Ga3Al4SbAs4P2(172) [Imm2]; r²SCAN; surface energy: 0.78 J/m²
KLa4In2N3 [R-3m]; GGA-PBEsol; shear modulus: 24 GPa; Young's modulus: 62 GPa
IrV3O9 [P-6c2]; r²SCAN; shear modulus: 15 GPa; Young's modulus: 41 GPa
2H-SrNiO3; HSE; calculated band gap: 3.02 eV
W17Mo3S38 [Imm2]; r²SCAN+rVV10; energy of formation: -0.85 eV per atom
NaMg15Zn15GaTe32 [P1]; HSEsol; volume: 30.6 Å³ per atom
Ni3PtGa3Al [R3]; r²SCAN; density: 9.75 g/cm³; energy above competing phases: 55 meV/atom; cohesive energy: 4.49 eV/atom; states at Fermi level: 0.28 per eV per atom
K7Pb4CuI16 [Pm]; HSEsol; calculated band gap: 3.28 eV
W2TeSe3 [P-6m2]; HSE; calculated band gap: 1.18 eV
Co2Ge [Pnma]; r²SCAN; largest atomic moment: 1.20 μB; magnetisation: 0.58 T; size of the spin polarisation at Fermi level: 45 %; lead of parallel spins over the best other order: 5 meV per magnetic atom
Sr2(O2)(OH)2 [C2/m]; r²SCAN; energy of formation: -2.00 eV per atom
KBiSe2 [Fd-3m]; DD-r²SCANH with spin-orbit coupling; calculated band gap: 1.54 eV [experiment: KBiSe2 (R-3m): band gap = 1.09 eV (powder, diffuse reflectance)]